First-principles data

Compound, Symmetry, Case, Method, Remark, Result, observed
Ga6NP5, P3m1, (0001) in-plane biaxial strain of -1%, PBEsol, -, strain energy 2.727 meV per atom; average of the two in-plane principal stresses (tension taken as positive) -2.079 GPa, -
BiInSb2Te6, C2, C2 order with 54% unlike pairs, r2SCAN, doubtful: it includes the strain energy of another functional's geometry, E_form -0.08 eV per atom, -
In4N2PAs, Aem2, -, r2SCAN, -, E_form -0.14 eV per atom, -
C9H11NS3, P1, -, HSE06+D3, -, effective mass of electrons 3.11 m₀, -
AlGaN2, P3m1, ordered P3m1 structure with 38% unlike-atom pairs, r2SCAN+D3(BJ), doubtful: it includes the strain energy of another functional's geometry, E_form -1.22 eV per atom, -
MgHf3N, Pm-3m, -, PET-OMat-S (machine-learned potential), -, average volume per atom 17.8 Å³/atom, -
VNi, P4/mmm, -, r2SCAN, -, crystallographic density D_x 7.843 g/cm³; average nearest-neighbour interatomic distance 2.499 angstrom; length of lattice vector a 2.499 angstrom; unit-cell edge length c 3.718 angstrom; average distance from the Ni site to its 12 nearest neighbors 2.543 angstrom, -
Sn4C5, C2/m, at the lattice parameters of Sn4N5, r2SCAN, -, electronic density of states near the Fermi level (within about 0.2 eV) 0.528 states/eV per atom, -
Fe3CoSi4, R3, -, HSE06, -, electronic density of states near the Fermi level (within about 0.2 eV) 0.190 states/eV per atom; spin polarization near the Fermi level 38.51 %; largest local magnetic moment (spin contribution) 1.788 μ_B, -
Sn2GeSi, R-3m, -, PET-OMat-S (machine-learned potential), -, bulk modulus B 46 GPa, -
BaAg2GeSSe3, Cm, -, SevenNet-0 (machine-learned potential), -, E_form -0.76 eV per atom, -
Sc2MnAuC, P4/mmm, -, r2SCAN, not the ground state; doubtful; without LO-TO splitting, highest Γ-point phonon frequency 644 1/cm, -
Li3GaN2, Ia-3, (110) in-plane biaxial strain of -1%, r2SCAN, -, average volume per atom 9.0 Å³/atom, unstrained Li3GaN2 (Ia-3): volume 9.20 Å³/atom (diffraction)
Ba2SrCaSe3S, P1, -, HSE06, -, crystallographic density D_x 4.420 g/cm³; average nearest-neighbour interatomic distance 3.088 angstrom; length of lattice vector a 8.926 angstrom; lattice constant b 8.927 angstrom; unit-cell edge length c 8.941 angstrom, -
SnSi8C, R3m, external pressure of 9 GPa, PBEsol, -, average volume per atom 17.6 Å³/atom, -
Ga3AlN2As2, Pm, -, LDA, -, theoretical energy gap 0.00 eV, -